Calculated properties

formula, space group, functional, average volume per atom [Å³ per atom], measured
Cs3Be2I7, P63, r²SCAN+rVV10, 45.9, -
sodium digermanate, "P2₁/c, no. 14", r2SCAN, 14.1, -
NaPd3H, Pm-3m, r2SCAN, 13.1, -
ZrPb, Fm-3m, r²SCAN+rVV10, 25.8, -
Pb(N3)Br, Pnma, r2SCAN, 19.1, -
melilite-type Na₂LiBe₂F₇, -, r2SCAN, 11.3, volume 11.63 Å³/atom (diffraction)
LiHCO₂·H₂O, "Amm2, no. 38", vdW-DF3-opt2, 9.7, -
TiNb, "Pm3̄m, no. 221", r2SCAN, 17.7, -
LiCoAlSi, "F4̄3m, no. 216", r2SCAN, 11.3, -
Li3(N3)Br2, C2/m, r2SCAN, 17.9, -
SrMgTl₂, "Fm3̄m, no. 225", PBEsol, 27.4, -
PtTe, "P3̄m1, no. 164", r²SCAN+rVV10, 25.8, PtTe (P63/mmc): volume 19.93 Å³/atom (diffraction)
Ag₃AuBr₄, "P4̄2m, no. 111", vdW-DF-cx, 25.2, -
tetragonal zirconium dioxide, -, vdW-DF3-opt2, 11.3, volume 11.16 Å³/atom (diffraction)
K₂TlAsS₃, "P2₁3, no. 198", r²SCAN+rVV10, 27.9, -
Rb2Hg2PdBr8, C2/m, r²SCAN+rVV10, 31.1, volume 31.24 Å³/atom (diffraction)